Computed values

GGA-PBEsol run on rhombohedral BaPbF₆ (R3̄) finished: cell volume per atom = 15 A^3/atom [experiment: BaPbF6 (R-3m): volume 15.08 Å³/atom (diffraction)]
r²SCAN run on GeSi7C2 (Imm2) finished: cell volume per atom = 16 A^3/atom